HSEsol predicts that a sheet of Pd2TeSe3 (P21) (2 layers) (remark: doubtful) has an E_vac − E_VBM of 5.41 eV.
GGA-PBEsol gives a neutral Ti vacancy in TiTaW (Imma) (36-atom cell) an average DOS within approximately ±0.4 eV of the Fermi level of 0.812 states/eV per atom.
GGA-PBE predicts that a (11-20)-oriented surface of In4GaP3Sb2 (#160) (8.5 Å slab) has an electron affinity χ of 3.72 eV.
vdW-DF-C09 predicts that a (001)-oriented surface of rutile HfO2 (9.7 Å slab) has an E_vac − E_VBM of 5.90 eV.
PW91 gives Sn substituting for As (next to 1 Al and 3 In) in ordered In0.5Al0.5As (#160) (25% Sn substitution) (remark: doubtful) a total magnetization of the cell of 0.276 Bohr magnetons and a largest local spin magnetic moment μ_spin of 0.092 Bohr magnetons.
PBE+D3(BJ) predicts that a nanosheet of Sr2CuO2I2 (#139) (1L) has an average nearest-neighbor distance ⟨d_NN⟩ of 2.563 Å, a separation of the outermost nuclei along the surface normal of 6.822 Å and a cell parameter a of 4.025 Å.
GGA-PBE predicts that a (110)-oriented surface of HgTe (#216) (14.1 Å slab) has a surface formation energy of 0.11 J m-2.
HSE06 gives Tl2VCS (#187) a largest local spin magnetic moment μ_spin of 1.179 Bohr magnetons.
GGA-PBE gives a (11-20)-oriented surface of AlWRu (#156) (4.2 Å slab) an E_vac − E_F of 3.96 eV.
GGA-PBEsol gives Ge substituting for Si (4-fold site) in CoNiSi4 (#166) (6.25% Ge substitution) an average DOS within approximately ±0.4 eV of the Fermi level of 0.207 states/eV per atom.
GGA-PBE gives a neutral vacant Si site in thortveitite-type In2Si2O7 (33-atom supercell, referenced to the pure elements) a formation enthalpy of 14.93 eV.
r²SCAN predicts that As substituting for Ge (site 4 of 4) in Si3CGe2 (#8) (12.5% As substitution) has a cell parameter a of 13.55 Å, a b of 3.662 Å, a lattice constant c of 8.542 Å, an average of the 4 shortest interatomic distances from the doping site of 2.394 Å and a volume change per atom of 0.258 %.
LDA gives Sc3GaO6 (#148) (remark: doubtful: it includes the strain energy of another functional's geometry) a formation energy referenced to the R-3 phases of Sc2O3 and Ga2O3 of 20.13 meV/atom.
rev-vdW-DF2 gives a nanosheet of ordered In0.25Ga0.75Se (#8) (1L) an electron effective mass m* of 0.16 m_e.
PET-OMat-S (machine-learned potential) predicts that a neutral S-on-Se antisite (next to 1 Hf and 2 Zr) in a sheet of Hf2ZrS3Se3 (27-atom cell, from the pure elements) has a formation enthalpy of -0.33 eV.
PET-OMAD-S (machine-learned potential) gives W3MoTeSe7 (#6) (remark: doubtful: it includes the strain energy of another functional's geometry) a formation energy per atom of -0.46 eV/atom.
EAM (force field) predicts that a (010)-oriented surface of TaW (#67) (9.2 Å slab) has a surface formation energy of 2.24 J m-2.
GGA-PBE predicts that a (110)-oriented surface of chalcopyrite CuInSe2 (#122) (8.2 Å slab) has an E_vac − E_VBM of 5.06 eV. When CuInSe2 (I-42d) is measured, the ionisation energy is 5.65 eV (single crystal, (011) face, photoelectron spectroscopy).
GGA-PBEsol gives a neutral vacant Si site (site 2 of 3) in ordered TiSi0.75Ge0.25 (#10) (calculated in a cell of 32 atoms) an average outward displacement of the defect's nearest neighbors of -0.022 Å and a displacement d_max of the most displaced host atom of 0.077 Å.
SevenNet-l3i5 (machine-learned potential) gives a sheet of alpha-SnO (P4/nmm) (1 layer) (remark: doubtful: it includes the strain energy of another functional's geometry) a formation energy per atom of -1.24 eV/atom.
GGA-PBE predicts that S substituting for P in Al2NP (#156) (1 of 9 replaced) has a cell parameter a of 3.488 Å, a lattice constant c of 5.809 Å, an average of the 4 shortest interatomic distances from the doping site of 2.342 Å and a volume change per atom of 0.362 %.
GGA-PBE predicts that Mn2FeGe (#40) has an average DOS within approximately ±0.2 eV of the Fermi level of 0.770 states/eV per atom, a spin polarisation near the Fermi level of 12.74 % and a largest local spin magnetic moment μ_spin of 1.705 Bohr magnetons.
GGA-PBEsol predicts that As substituting for Ge in ordered Si1.5Ge0.5C (#119) (1 of 5 replaced) has an energy of substitution of 0.17 eV.
r²SCAN gives the (001) surface of TiV3O8 (Immm) (9.8 Å film) (remark: doubtful: it includes the strain energy of another functional's geometry) a surface formation energy of 0.54 J m-2.